Compound  Space group  System  Method  Result  expt.
Mg2ZnBN3  P63/mmc  -  DFT-PBEsol  elastic stiffness constant C13 58.89 GPa; elastic stiffness constant C33 252.7 GPa; elastic stiffness constant C44 21.94 GPa; Poisson's ratio (Voigt–Reuss–Hill average) 0.348; speed of sound (longitudinal, polycrystalline) 7.192 km/s; transverse wave speed cT in a polycrystalline solid 3.473 km/s  -
ordered Hg0.25Zn0.75Se  I-42m  -  DFT-PBEsol  elastic stiffness constant C13 51.71 GPa; elastic stiffness constant C33 80.70 GPa; elastic stiffness constant C44 33.73 GPa; Poisson's ratio (Voigt–Reuss–Hill average) 0.326; speed of sound (longitudinal, polycrystalline) 3.886 km/s; transverse wave speed cT in a polycrystalline solid 1.974 km/s  -
MnFe2MgN  P4/mmm  -  DFT-PBEsol  elastic stiffness constant C13 119.8 GPa; elastic stiffness constant C33 419.3 GPa; elastic stiffness constant C44 105.1 GPa; highest spin magnetic moment among all atomic sites 1.432 μB; magnetocrystalline anisotropy per atom (positive favours an easy axis over an easy plane) -0.022 meV per atom; Ku -0.328 MJ/m³  -
Sr2Ag2MgO2Se2  I4/mmm  -  DFT-PBEsol  elastic stiffness constant C13 43.57 GPa; elastic stiffness constant C33 95.72 GPa; elastic stiffness constant C44 38.76 GPa; Poisson's ratio (Voigt–Reuss–Hill average) 0.257; speed of sound (longitudinal, polycrystalline) 4.596 km/s; transverse wave speed cT in a polycrystalline solid 2.629 km/s  -
Rh4CoSi2  R-3m  -  DFT-PBEsol  elastic stiffness constant C13 168.4 GPa; elastic stiffness constant C33 337.9 GPa; elastic stiffness constant C44 97.46 GPa; highest spin magnetic moment among all atomic sites 1.726 μB; Poisson's ratio (Voigt–Reuss–Hill average) 0.329; speed of sound (longitudinal, polycrystalline) 6.102 km/s  -
Pb2AuO2I  R-3m  -  DFT (LDA)  elastic stiffness constant C13 54.81 GPa; elastic stiffness constant C33 101.0 GPa; elastic stiffness constant C44 4.98 GPa; Poisson's ratio (Voigt–Reuss–Hill average) 0.432; speed of sound (longitudinal, polycrystalline) 2.860 km/s; transverse wave speed cT in a polycrystalline solid 0.989 km/s  -
TiMnPd6  P4/mmm  under an applied pressure of 10 GPa  DFT-PBEsol  elastic stiffness constant C13 206.5 GPa; elastic stiffness constant C33 316.4 GPa; elastic stiffness constant C44 137.5 GPa; highest spin magnetic moment among all atomic sites 3.843 μB; Poisson's ratio (Voigt–Reuss–Hill average) 0.326; speed of sound (longitudinal, polycrystalline) 5.752 km/s  -
B2SbAs  P-4m2  -  DFT-PBEsol  elastic stiffness constant C13 67.88 GPa; elastic stiffness constant C33 229.2 GPa; elastic stiffness constant C44 118.7 GPa; Poisson's ratio (Voigt–Reuss–Hill average) 0.172; empirically predicted hardness HV 15.30 GPa; speed of sound (longitudinal, polycrystalline) 6.662 km/s  -
NbPt2Ni  I4/mmm  cell parameters taken from HfPt2Ni  DFT-PBEsol  elastic stiffness constant C13 168.7 GPa; elastic stiffness constant C33 339.5 GPa; elastic stiffness constant C44 120.5 GPa; highest spin magnetic moment among all atomic sites 0.000 μB; Poisson's ratio (Voigt–Reuss–Hill average) 0.297; speed of sound (longitudinal, polycrystalline) 4.870 km/s  -
Ru2Co2Cu  I4mm  -  DFT-PBEsol  elastic stiffness constant C13 198.0 GPa; elastic stiffness constant C33 345.4 GPa; elastic stiffness constant C44 171.9 GPa; highest spin magnetic moment among all atomic sites 0.545 μB; Poisson's ratio (Voigt–Reuss–Hill average) 0.276; speed of sound (longitudinal, polycrystalline) 6.277 km/s  -
PtTiGeSi  P4mm  -  DFT-PBEsol  elastic stiffness constant C13 128.4 GPa; elastic stiffness constant C33 291.3 GPa; elastic stiffness constant C44 79.84 GPa; Poisson's ratio (Voigt–Reuss–Hill average) 0.364  -
LiZnBN2  I-4m2  -  DFT-PBEsol  elastic stiffness constant C13 82.85 GPa; elastic stiffness constant C33 231.9 GPa; elastic stiffness constant C44 11.35 GPa; Poisson's ratio (Voigt–Reuss–Hill average) 0.374; speed of sound (longitudinal, polycrystalline) 6.601 km/s; transverse wave speed cT in a polycrystalline solid 2.958 km/s  -
RbKBrI  P4/mmm  -  DFT (LDA)  elastic stiffness constant C13 3.54 GPa; elastic stiffness constant C33 40.57 GPa; elastic stiffness constant C44 3.64 GPa; Poisson's ratio (Voigt–Reuss–Hill average) 0.296; speed of sound (longitudinal, polycrystalline) 2.775 km/s; transverse wave speed cT in a polycrystalline solid 1.494 km/s  -
K5AgO2Te  P4/mmm  -  DFT-r2SCAN  elastic stiffness constant C13 15.44 GPa; elastic stiffness constant C33 54.27 GPa; elastic stiffness constant C44 8.01 GPa; Poisson's ratio (Voigt–Reuss–Hill average) 0.297; speed of sound (longitudinal, polycrystalline) 3.747 km/s; transverse wave speed cT in a polycrystalline solid 2.015 km/s  -
Ga5AsSb4  I-4  -  DFT-r2SCAN  elastic stiffness constant C13 39.59 GPa; elastic stiffness constant C33 91.59 GPa; elastic stiffness constant C44 45.94 GPa; Poisson's ratio (Voigt–Reuss–Hill average) 0.236; empirically predicted hardness HV 5.546 GPa; speed of sound (longitudinal, polycrystalline) 4.398 km/s  -
hexagonal close-packed Ni  -  -  DFT-PBEsol  elastic stiffness constant C13 143.5 GPa; elastic stiffness constant C33 391.1 GPa; elastic stiffness constant C44 65.07 GPa; highest spin magnetic moment among all atomic sites 0.599 μB; Poisson's ratio (Voigt–Reuss–Hill average) 0.327; speed of sound (longitudinal, polycrystalline) 6.067 km/s  Ni (Fm-3m): ordered moment = 0.6 μB (for Ni, reduced to saturation at 0 K), Poisson's ratio = 0.306 (293 K), longitudinal speed of sound = 5700 m/s (293 K)